Crystal	Symmetry	Case	Functional	Result	lab value
Al2Y	#227	-	PBEsol	unit-cell parameter a 7.808 Å	a = 7.86 Å (MgCu2 type (C15))
ZnTa2O6	P42/mnm	-	PBE+D3	clamped-ion dielectric permittivity ε(∞) 5.56	-
bixbyite In2O3	#206	single point on the r2SCAN geometry	r2SCAN with independent particles and G0W0's gap	clamped-ion dielectric permittivity ε(∞) 3.88	electronic permittivity = 3.95
auricupride (AuCu3)	-	-	revPBE+D3	rigidity modulus μ of the isotropic aggregate 65.5 GPa; aggregate Young's modulus 175 GPa; Poisson coefficient ν in the isotropic approximation 0.336; elastic modulus C11 227 GPa; elastic modulus C12 153 GPa; elastic modulus C13 153 GPa	C11 = 187 GPa (L1_2, single crystal, 298 K), C12 = 138.3 GPa (single crystal); AuCu3 (fcc, Fm-3m): Young's modulus = 114.74 GPa (polycrystal)
alpha-MoMnO4	-	-	revTPSS	volume per atom 14.2 Å3/atom	volume = 14.23 Å³/atom (diffraction)
enargite-type Cu3PS4	-	-	OFR2	enthalpy of formation -0.31 eV atom⁻¹	-
B1 BaS	-	-	BLYP	low-frequency dielectric constant 15.7	static permittivity = 11.3
hübnerite (WMnO4)	-	-	r2SCAN+rVV10	enthalpy of formation -2.34 eV atom⁻¹	formation enthalpy = -312.5 kcal/mol (298 K, combustion calorimetry)
B2 AlRh	#221	-	rev-vdW-DF2	volume per atom 13.3 Å3/atom	-
ZrIr	Pm-3m	-	MS2	enthalpy of formation -0.76 eV atom⁻¹	-
Cr2N	P-31m	-	r2SCAN+rVV10	energy required to separate the solid into free neutral atoms 4.58 eV atom⁻¹	cohesive energy = 4.78 eV per atom (hexagonal, atomization enthalpy at 298 K, thermochemical cycle)
calcium ferrite-type In2SrO4	-	-	BEEF-vdW	calculated bandgap energy 1.85 eV	band gap = 3.6 eV (tunnel structure)